DFT results

At the GGA-PBE level, moncheite (platinum ditelluride) (-1.5% biaxial strain in the (10-10) plane, other dimensions held) shows a DOS near EF (about ±0.2 eV) of 0.419 states/eV per atom, a mean Fermi velocity ⟨vF⟩ of 5.516 10⁵ m/s, a ΔE vs. the undeformed cell of 4.476 meV/atom and a ⟨σ∥⟩ (tension positive) of -1.848 GPa. According to optB86b-vdW, RbScRu₂O₆ in P4/mmm has a DOS near EF (about ±0.2 eV) of 0.596 states/eV per atom. According to r2SCAN meta-GGA, Au3Ag2In2Sn3 in Pm (at 3 GPa) has a DOS near EF (about ±0.2 eV) of 0.354 states/eV per atom. According to GGA-PBE, RuCoNiSi₆ in P3m1 has a DOS near EF (about ±0.2 eV) of 0.370 states/eV per atom. At the SCAN level, AuSn8Sb in C222 (-1.6% biaxial strain in the (001) plane) (remark: doubtful: the k-mesh, or the interpolation on it, may be too coarse) shows a DOS near EF (about ±0.2 eV) of 0.482 states/eV per atom. According to r2SCAN meta-GGA, cubic Laves phase CaPd₂ (at 8 GPa) has a DOS near EF (about ±0.2 eV) of 0.492 states/eV per atom and a melting temperature of 1858 K. When CaPd2 (Fd-3m) at ambient pressure is measured, the melting point is 1573 K. At the r2SCAN meta-GGA level, ordered Sn₀.₃₇₅Ge₀.₆₂₅ in Cm (+2.25% shear strain between [010] and [100]) shows a DOS near EF (about ±0.2 eV) of 0.113 states/eV per atom, a ΔE vs. the undeformed cell of 1.224 meV/atom and a shearing stress (τ) of 0.636 GPa. At the DFT-LDA level, MnCo₆Pt in P4/mmm (+1.5% biaxial strain in the (100) plane) (remark: doubtful: the average over energy may be far from the value at the Fermi level itself, and can even change the other way) shows a DOS near EF (about ±0.2 eV) of 1.706 states/eV per atom and a spin polarization near the Fermi level of -7.53 %. According to r²SCAN+rVV10, V2S5 in P2/m (at 3 GPa) has a DOS near EF (about ±0.2 eV) of 0.623 states/eV per atom. According to DFT-LDA, Na₃Hg in Fm3̄m (at 4.5 GPa) has a DOS near EF (about ±0.2 eV) of 0.382 states/eV per atom and a mean Fermi velocity ⟨vF⟩ of 8.487 10⁵ m/s. At the PW91 level, Sc₃In₂Ga₃ in P6̄m2 shows a DOS near EF (about ±0.2 eV) of 0.868 states/eV per atom. At the GGA-PBE level, AgPbF₆ in P1̄ (on the lattice of AgSnF6) shows a DOS near EF (about ±0.2 eV) of 0.558 states/eV per atom. According to r2SCAN meta-GGA, GaSb in P4/mmm (at 1.5 GPa) has a DOS near EF (about ±0.2 eV) of 0.431 states/eV per atom. According to r2SCAN meta-GGA, TiN (titanium nitride) has a DOS near EF (about ±0.2 eV) of 0.411 states/eV per atom and a mean Fermi velocity ⟨vF⟩ of 7.248 10⁵ m/s. According to GGA-PBE, Hf₃RuN₄ in R3̄m has a DOS near EF (about ±0.2 eV) of 0.238 states/eV per atom. At the GGA-PBEsol level, LaIr2 in Fd-3m (+2.4% uniaxial strain along [110], other dimensions held) (remark: doubtful) shows a DOS near EF (about ±0.2 eV) of 0.569 states/eV per atom. According to revPBE, a sheet of NiTa₂S₄ (on the lattice of LiTa2S4) has a DOS near EF (about ±0.2 eV) of 0.529 states/eV per atom. At the GGA-PBEsol level, TaWCr₂P₄ in Amm2 (+4.5% shear strain between [100] and [010]) shows a DOS near EF (about ±0.2 eV) of 0.448 states/eV per atom, a ΔE vs. the undeformed cell of 16.60 meV/atom and a shearing stress (τ) of 8.720 GPa. At the GGA-PBEsol level, MnRuAs in P-62m shows a DOS near EF (about ±0.2 eV) of 0.525 states/eV per atom, a spin polarization near the Fermi level of -25.85 % and a largest single-site spin moment (m_max) of 3.428 μ_B. According to DFT-LDA, ordered Zr₀.₅Ti₀.₅MoSi₂ in Pmm2 (+2% uniaxial strain along [001], other dimensions held) has a DOS near EF (about ±0.2 eV) of 0.639 states/eV per atom. At the GGA-PBEsol level, Cr₂ZrCN₂ in I4mm shows a DOS near EF (about ±0.2 eV) of 0.515 states/eV per atom, a spin polarization near the Fermi level of 22.21 % and a largest single-site spin moment (m_max) of 2.055 μ_B. According to TPSS, ordered Hf₀.₅Ti₀.₅N in P6̄m2 has a DOS near EF (about ±0.2 eV) of 0.283 states/eV per atom. According to r2SCAN meta-GGA, Ti (titanium) in P6/mmm has a DOS near EF (about ±0.2 eV) of 0.795 states/eV per atom and a mean Fermi velocity ⟨vF⟩ of 2.376 10⁵ m/s. According to GGA-PBE, Ta₃TiC₄ in Pmmm (-1.5% uniaxial strain along [010]) (remark: doubtful: the k-mesh, or the interpolation on it, may be too coarse) has a DOS near EF (about ±0.2 eV) of 0.331 states/eV per atom. At the GGA-PBE level, B2 RuNb in Pm3̄m shows a DOS near EF (about ±0.2 eV) of 1.599 states/eV per atom and a mean Fermi velocity ⟨vF⟩ of 3.068 10⁵ m/s. At the GGA-PBE level, B2 cobalt aluminide (at 12 GPa) shows a DOS near EF (about ±0.2 eV) of 0.379 states/eV per atom and a mean Fermi velocity ⟨vF⟩ of 3.031 10⁵ m/s. According to DFT-LDA, Mg₂PbBiBr₃ in P4/mmm has a DOS near EF (about ±0.2 eV) of 0.146 states/eV per atom. At the GGA-PBEsol level, hcp lanthanum in P6₃/mmc (+1.2% uniaxial strain along [11-20]) shows a DOS near EF (about ±0.2 eV) of 1.829 states/eV per atom, a mean Fermi velocity ⟨vF⟩ of 3.559 10⁵ m/s, a ΔE vs. the undeformed cell of 0.394 meV/atom and a uniaxial stress σ (positive in tension) of 0.398 GPa. At the GGA-PBE level, Fe₃AlGe in Pm3̄m shows a DOS near EF (about ±0.2 eV) of 1.086 states/eV per atom, a spin polarization near the Fermi level of -65.29 % and a largest single-site spin moment (m_max) of 2.009 μ_B. According to GGA-PBE, Ta5Nb in P2/m (+1.5% biaxial strain in the (001) plane, other dimensions held) has a DOS near EF (about ±0.2 eV) of 1.362 states/eV per atom. At the r2SCAN meta-GGA level, ordered Ta₀.₅Nb₀.₅W₂.₅Mo₀.₅ in R3m (+1.6% biaxial strain in the (0001) plane, other dimensions held) (remark: doubtful) shows a DOS near EF (about ±0.2 eV) of 0.380 states/eV per atom. At the DFT-LDA level, WNbP2Cl2 in P-6m2 shows a DOS near EF (about ±0.2 eV) of 0.561 states/eV per atom.